monoclinic FeNiRh<sub>2</sub>Pt (space group P2<sub>1</sub>/m, #11) by r2SCAN => net spin moment 0.00 μB per atom
monoclinic BiNiIn<sub>2</sub>S<sub>6</sub> (space group P2<sub>1</sub>/m, #11) by r²SCAN+rVV10 => net spin moment 0.00 μB per atom
orthorhombic SrCuMnTe<sub>3</sub> (space group Cmcm, #63) by r²SCAN+rVV10 => net spin moment 0.68 μB per atom
tetragonal Ba<sub>5</sub>In<sub>2</sub>Sn (space group I4/mcm, #140) by r2SCAN => net spin moment 0.21 μB per atom
tetragonal TiCo<sub>2</sub>Al<sub>3</sub> (space group P4/mmm, #123) by r2SCAN => net spin moment 0.00 μB per atom
tetragonal MnFe<sub>4</sub>Ir<sub>15</sub> (space group P4/mmm, #123) by r2SCAN => net spin moment 0.00 μB per atom
PdPt2Au (space group R-3m) by r2SCAN => net spin moment 0.20 μB per atom
cubic NiMn<sub>5</sub>S<sub>8</sub> (space group F-43m, #216) by r2SCAN => net spin moment 0.64 μB per atom
orthorhombic VFe<sub>2</sub>Ir<sub>5</sub> (space group Fmm2, #42) by r2SCAN => net spin moment 0.00 μB per atom
Mn6BP (space group C2) by r2SCAN => net spin moment 0.00 μB per atom
tetragonal MnAu<sub>5</sub> (space group P4/mmm, #123) by r2SCAN => net spin moment 0.71 μB per atom
monoclinic UNp<sub>2</sub>Pu<sub>3</sub>N<sub>6</sub> (space group C2/m, #12) by r2SCAN => net spin moment 0.00 μB per atom
monoclinic PbMn<sub>5</sub>Br<sub>12</sub> (space group C2/m, #12) by r²SCAN+U+rVV10 => net spin moment 0.28 μB per atom
tetragonal PuScSn<sub>6</sub> (space group P4/mmm, #123) by r2SCAN => net spin moment 0.00 μB per atom
tetragonal MgRh<sub>2</sub>PdB (space group P4/mmm, #123) by r2SCAN => net spin moment 0.13 μB per atom
triclinic RbPuSiS<sub>4</sub> (space group P-1, #2) by r²SCAN+rVV10 => net spin moment 0.71 μB per atom
rhombohedral PdPt<sub>2</sub>Cu (space group R-3m, #166) by r2SCAN => net spin moment 0.17 μB per atom
1:2 ordered perovskite Ba<sub>3</sub>CoNb<sub>2</sub>O<sub>9</sub> by r²SCAN+U => net spin moment 0.00 μB per atom [measured: saturation moment per atom 0.1 μB (powder, in a saturating field, 0.5 K, SQUID magnetometry)]
tetragonal V<sub>2</sub>CoIr (space group P4/mmm, #123) by r2SCAN => net spin moment 0.00 μB per atom
cubic Ni<sub>3</sub>AuO (space group Pm-3m, #221) by r2SCAN => net spin moment 0.00 μB per atom
Ca3YPu2N6 (space group C2/m) by r2SCAN => net spin moment 0.58 μB per atom
Li4PbCrO6 (space group C2) by r2SCAN => net spin moment 0.00 μB per atom
tetragonal Fe<sub>7</sub>Co (space group I4/mmm, #139) by r2SCAN => net spin moment 2.54 μB per atom
orthorhombic Mg<sub>5</sub>Ni<sub>6</sub>In (space group Cmmm, #65) by r2SCAN => net spin moment 0.15 μB per atom